Computed values

ordered CdS0.5Se0.5 (space group P-4m2), -2.4% (001) biaxial strain by GGA-PBEsol => average volume per atom 26.1 Å³ per atom
gamma TiAl, at a pressure of 2 GPa by GGA-PBE => average volume per atom 16.0 Å³ per atom
KO3Br (space group R3m) by r2SCAN meta-GGA => average volume per atom 16.8 Å³ per atom [expt.: volume = 16.95 Å³/atom (diffraction)]
GaB2N2P (space group I-4m2) by GGA-PBEsol => average volume per atom 9.5 Å³ per atom
cuprite (Cu2O), at a pressure of 20 GPa by rigid-ion Morse (force field) => average volume per atom 11.5 Å³ per atom [expt.: Cu2O (Pn-3m) at ambient pressure: volume = 12.97 Å³/atom (diffraction)]
NaSbN2 (space group R-3m) by SCAN => average volume per atom 12.4 Å³ per atom
W (space group Im-3m) by CHGNet 0.3.0 (machine-learned potential) => average volume per atom 16.2 Å³ per atom [expt.: volume = 15.85 Å³/atom (diffraction)]
Ta (space group Im-3m) by GGA-PBEsol => average volume per atom 17.7 Å³ per atom [expt.: volume = 18.06 Å³/atom (diffraction)]